Band gap: calculated and measured

C15b YbCu4In. Calculations give 0.00 eV with r²SCAN and 0.00 eV with PBE. Measurements give 0 eV (C15b (AuBe5 type), a metal, no gap).

NdTe2 (P4/nmm). Calculations give 0.00 eV with optPBE-vdW, 0.00 eV with PBEsol, 0.00 eV with HSE06, 0.00 eV with rMS-RPBEl, 0.00 eV with r2SCAN+U, with Nd³⁺ and U = 5 eV, on the r2SCAN+rVV10 structure, 0.00 eV with PBEsol+SOC, 0.00 eV with r²SCAN and 0.00 eV with PBEsol with Hubbard-I f levels, on the r2SCAN+rVV10 structure. Measurements give 0.48 eV.

ZrB12 (Fm-3m). Calculations give 0.00 eV with LDA+SOC, 0.00 eV with PBEsol, 0.00 eV with HISS, 0.00 eV with LDA, 0.00 eV with HSE06, 0.00 eV with WC, 0.00 eV with RPBE and 0.00 eV with PBE. Experiment gives 0 eV (a metal, no gap).

D023 HfAl3. Calculations give 0.00 eV with AM05, 0.00 eV with revTPSS, 0.00 eV with LDA (VWN), 0.00 eV with r²SCAN, 0.00 eV with optB86b-vdW, 0.00 eV with PBEsol, 0.00 eV with LDA and 0.00 eV with TPSS. In the lab it is 0 eV (metallic, no gap).